DFT-PBEsol gives a (110)-oriented surface of LiGe (I4_1/a) (slab thickness = 10.5 Å) an electron work function of 3.8 eV.

DFT-PBE gives a (11-20)-oriented surface of TiMoN2 (P-6m2) (slab thickness = 5.8 Å) an electron work function of 4.0 eV.

DFT-PBE predicts that the (010) surface of TiMo (Cmmm) (11.7 Å film) has an electron work function of 4.6 eV.

DFT-PBEsol gives a (010)-oriented surface of ordered Mg0.25Zn0.75O (Amm2) (slab thickness = 3.9 Å) (remark: doubtful: the cell's symmetry or starting geometry may have kept it from a lower structure) an electron work function of 5.6 eV.

DFT-PBE gives a (001)-oriented surface of rutile-type vanadium(II) fluoride (slab thickness = 6.6 Å) an electron work function of 2.6 eV.

DFT (LDA) predicts that the (11-20) surface of delta-AuSn (P63/mmc) (4.3 Å film) has an electron work function of 4.3 eV.

DFT (LDA) gives the (100) surface of WGeSi (Ibam) (4.0 Å film) an electron work function of 5.0 eV.

vdW-DF-cx gives a (110)-oriented surface of B2 cobalt aluminide (Pm-3m) (slab thickness = 6.0 Å) an electron work function of 4.9 eV.

Measurements on C (graphene, P63/mmc) find a work function of 4.5 eV (monolayer, UPS). r2SCAN+rVV10 gives a 2D sheet of graphite (carbon) (P6_3/mmc) (N = 2 layers) (remark: doubtful) an electron work function of 4.4 eV.

DFT-PBEsol gives the (11-20) surface of MnNiTe2 (R-3m) (5.7 Å film) an electron work function of 4.3 eV.

PBE+D3(BJ) gives P substituting for S (3-fold site) in a sheet of Bi2S3 (4.76% P) (remark: doubtful) an electron work function of 6.3 eV.

DFT (LDA) predicts that a (001) thin film of tungsten (approximately 14 Å thick, with Ti on the outermost W sites) has an electron work function of 3.7 eV.

DFT-r2SCAN gives a (110)-oriented surface of Ru2FePb (Fm-3m) (slab thickness = 11.0 Å) (remark: doubtful) an electron work function of 4.3 eV.

DFT-PBE gives a (001)-oriented surface of Hg2As3I (C2/c) (slab thickness = 16.6 Å) an electron work function of 4.4 eV.

DFT-PBE predicts that a (100)-oriented surface of Zr4CAs4 (I4/mmm) (slab thickness = 7.0 Å) has an electron work function of 4.2 eV.

DFT-PBE gives a (010)-oriented surface of MnPd4Zn (P2_1/m) (slab thickness = 8.3 Å) (remark: not the ground state) an electron work function of 4.6 eV.

DFT-PBEsol predicts that a (001)-oriented surface of Zr2TaC2N (I4/mmm) (slab thickness = 20.5 Å) has an electron work function of 3.0 eV.

DFT-PBEsol gives the (001) surface of WMo2Si6 (C222) (19.8 Å film) an electron work function of 4.3 eV.

DFT-r2SCAN gives a (11-20)-oriented surface of NbAlN2 (P-3m1) (slab thickness = 4.3 Å) an electron work function of 3.6 eV.

DFT-PBE predicts that a (11-20)-oriented surface of Zr3NbC4 (R-3m) (slab thickness = 4.9 Å) has an electron work function of 3.5 eV.

DFT-PBE gives a (100) thin film of iron carbide (approximately 8 Å thick, with Ru on the outermost Fe sites) an electron work function of 4.2 eV.

DFT-r2SCAN gives a (0001)-oriented surface of HgSn3 (P6_3/mmc) (slab thickness = 11.0 Å) an electron work function of 4.3 eV.

DFT-PBEsol gives a (11-20)-oriented surface of ordered Hf0.5Zr0.5N (P-6m2) (slab thickness = 6.3 Å) an electron work function of 3.9 eV.

AM05 predicts that a (001)-oriented surface of ordered RuGe0.5Si0.5 (P2_1) (slab thickness = 14.5 Å) has an electron work function of 4.5 eV.